* orthorhombic BiP (bismuth phosphide) (Pnma), under 0.5 GPa: HSE12s computed energy band gap 0.00 eV
* rhombohedral SrAsH (R3m), +1.5% equibiaxial strain in (0001): B1WC computed energy band gap 1.48 eV
* tetragonal Pt-Ni compound PtNi₄ (I4/mmm), moments aligned ferromagnetically: LDA (VWN) computed energy band gap 0.00 eV
* hexagonal Mn₄NiC₂As (P-6m2): mBEEF computed energy band gap 0.00 eV
* 4H-germanium (P6₃/mmc), +2% [0001] uniaxial strain: HSEsol computed energy band gap 0.48 eV
* rhombohedral Hg₄CdS₃Se₂ (R3m): HSE06 computed energy band gap 0.00 eV
* hexagonal Zr₂SC (P6₃/mmc), cell parameters taken from Nb₂SC: GGA-PBEsol computed energy band gap 0.00 eV; vs measured: unstrained Zr2SC (211 MAX phase, hexagonal, P63/mmc): band gap 0 eV (metallic, no gap)
* SrLa2SnO6 (R3): GW (G0W0 from r2SCAN) computed energy band gap 5.35 eV
* Ca2Nb2SnGe (Cmcm), -0.5% uniaxial strain along [010]: HSE06 computed energy band gap 0.00 eV
* monoclinic Sr₂Mg₂ZnHg₃Si₄ (Cm), Cm-type order, 50% pairs of dissimilar atoms: HSE06 computed energy band gap 0.00 eV
* hexagonal Ti-Cu-In compound Ti₃Cu₂In₃ (P-62m), +0.8% equibiaxial strain in (0001): rVV10 computed energy band gap 0.00 eV
* trigonal SiBi₄Se₇ (P-3m1), -4.5% equibiaxial strain in (0001): HSE06 computed energy band gap 0.68 eV
* monoclinic Ti₂P₂O₉ (P2₁/c), +0.8% [010] uniaxial strain: AM05 computed energy band gap 3.06 eV
* monoclinic C₆H₄BrNO₃ (P2₁/c), under 3 GPa: PBE0 computed energy band gap 2.80 eV
* monoclinic barium strontium calcium oxide BaSrCa₄O₆ (C2/m): HSE06 computed energy band gap 4.40 eV
* YTa7O19 (P-6c2), +1% biaxial strain in the (0001) plane: CAM-B3LYP computed energy band gap 7.89 eV
* tetragonal Nb-Cu-Co compound NbCu₂Co (P4/mmm): HSE06 computed energy band gap 0.00 eV
* rhombohedral Sc₂SeTe₂ (R-3m): r2SCAN+rVV10 computed energy band gap 0.44 eV
* Li2MoS4 (I-42m): optPBE-vdW computed energy band gap 1.39 eV
* monoclinic hafnium molybdenum selenide Hf₂MoSe₆ (C2/m): HSE06 computed energy band gap 0.00 eV
* monoclinic Sr₂GeO₂Te₂ (C2/m), under 6 GPa: MGGAC computed energy band gap 1.37 eV
* trigonal Ir-Cu-Al compound Ir₂Cu₃Al₃ (P3m1), (0001)-plane biaxial strain: +1.5%, cell clamped out of plane: GGA-PBEsol computed energy band gap 0.00 eV
* Rb2PdS2 (Cmc21): PBE0 computed energy band gap 2.99 eV
* Sn₂SeTe, atomically thin sheet, +2.4% equibiaxial in-plane strain: HSE12 computed energy band gap 1.24 eV